Within DFT-LDA, a (100) slab of CoIrRu2 (I4/mmm, No. 139) (thickness t = 3.7 Å) is found to have an electron work function of 5.1 eV.
Within HSE06 hybrid DFT, a (110) slab of half-Heusler BiPtY (thickness t = 11.9 Å) (remark: doubtful: the step to a band edge, which was taken from another method's bands, may not hold here) is found to have an EA of 3.7 eV.
antifluorite Mg2Si was studied in DFT (PBE), where its shear modulus (VRH average) equals 45.92 GPa, its isotropic Young's modulus in the Voigt–Reuss–Hill (VRH) scheme equals 107.7 GPa, its elastic constant C11 equals 117.0 GPa, its elastic constant C12 equals 23.61 GPa, its elastic constant C44 equals 45.40 GPa and its polycrystalline Poisson's ratio ν (Hill average) equals 0.172. In experiments on Mg2Si (Fm-3m), the shear modulus is 47.6 GPa (Voigt average from measured stiffnesses), the Young's modulus is 117 GPa, the C11 is 121 GPa, the C12 is 22 GPa (single crystal, 298 K, adiabatic), the C44 is 46.4 GPa (300 K) and the Poisson's ratio is 0.18.
Within r2SCAN meta-GGA, the (100) surface of Ru2CoAl3 (Cmmm) (6.2 Å film) is found to have an electron work function of 4.8 eV.
Mn substituting for Mo in W2MoSi6 (C222) (1 in 4) was studied in r2SCAN meta-GGA, where its lattice constant a equals 4.564 Å, its lattice constant b equals 7.943 Å, its c-axis length equals 6.578 Å, its average distance from the dopant site to its 10 nearest neighbors equals 2.569 Å and its relative change in volume per atom equals -0.713 %.
A (100) slab of W3Ti (C2/m, No. 12) (thickness t = 8.9 Å) was studied in r2SCAN meta-GGA, where its calculated band gap equals 0.0 eV.
The (11-20) surface of RuIrSi4 (R-3m) (8.0 Å film) was studied in DFT (PBE), where its average nearest-neighbor distance ⟨dNN⟩ equals 2.419 Å, its film thickness measured between the outermost atomic centers equals 6.212 Å and its minimum atomic pair distance r_min equals 2.410 Å.
Within r2SCAN meta-GGA, a (100) slab of ordered Cs0.5Rb0.5O (Imm2, No. 44) (thickness t = 8.4 Å) is found to have a surface formation energy of 0.4 J m-2.
A (110) slab of Mo5As4 (I4/m, No. 87) (thickness t = 13.7 Å) was studied in DFT (PBE), where its surface formation energy equals 0.9 J m-2.
Within r2SCAN meta-GGA, Ga2In6Se5S3 (Pm, No. 6) is found to have a calculated largest Eg near the Fermi energy of 0.996 eV and a calculated ε(lowest unoccupied) − ε(highest occupied) of 0.996 eV.
A (110) slab of c-BN (thickness t = 7.7 Å) was studied in DFT-LDA, where its EA equals 4.6 eV. Experimentally, BN (cubic, F-43m) has an electron affinity of -0.3 eV.
Within DFT (PBE), ordered In0.5Al0.5N (P3m1, No. 156) is found to have a calculated band gap of 1.0 eV. In the lab, In0.5Al0.5N (alloy, wurtzite, P63mc) shows an optical gap of 2.56 eV (film, sputtered on sapphire, degenerate n-type 10^20-10^21 cm-3, Burstein-Moss shifted).
Within DFT (PBE), the (010) surface of TiNbSi4 (Amm2) (5.3 Å film) is found to have an electron work function of 4.5 eV.
A (001) slab of anatase HfO2 (thickness t = 10.5 Å) was studied in r2SCAN meta-GGA, where its EA equals 2.0 eV. Experimentally, HfO2 (phase not stated) has an electron affinity of 2.7 eV.
Within PBE0@PBE, ZnMgHg2Cd2Te6 (C2, No. 5) is found to have a calculated band gap of 1.7 eV.
MgCdZnO3 (P3m1) was studied in DFT (PBE) (remark: doubtful), where its mh* (harmonic average over directions) equals 0.473 m0.